We ran optB86b-vdW on Br substituting for Se in W2S3Se (space group P-3m1) (1 in 6) (remark: doubtful: it includes the strain energy of another functional's geometry) and found that its ΔE_sub is 1.23 eV. We ran HSE06@PBE on AlTaO4 (aluminum tantalate) (space group Cmmm, #65) and found that its theoretical bandgap is 3.76 eV. We ran optB88-vdW on the (100) surface plane of HfNF (space group Pmn21, #31) (film 8.3 angstroms in thickness) and found that its electron affinity (EA) is 2.53 eV. When the (10-10) surface of AlInO3 (space group P63/mmc) (11.3 Å film) is calculated with r²SCAN, the surface energy γ is 1.17 J m-2. When the Si_i^× defect in ordered Ge0.25Si0.75 (space group Pmm2, #25) (in-plane biaxial strain of +1%, (100) orientation (pseudocubic {110}), 32-atom simulation cell, Si-rich growth conditions) is calculated with r²SCAN (remark: doubtful: it includes the strain energy of another functional's geometry), the E_form is 4.39 eV. When a neutral Si vacancy (site 1 of 2) in kyanite (Al2SiO5) (space group P-1) (32-atom cell) is calculated with r²SCAN, the mean outward relaxation of the nearest neighbours around the defect is 0.146 Å and the displacement d_max of the most displaced host atom is 0.238 Å. When a sheet of CrSBr (space group Pmmn) (2 layers) is calculated with LDA, the maximum spin magnetic moment on a single atom is 3.137 μB. We ran HSE06 on WMoS4 (space group C2/m) and found that its theoretical bandgap is 1.38 eV. Measurements on WMoS4 (alloy, P63/mmc) find a band gap of 1.4 eV (photoluminescence at ambient conditions).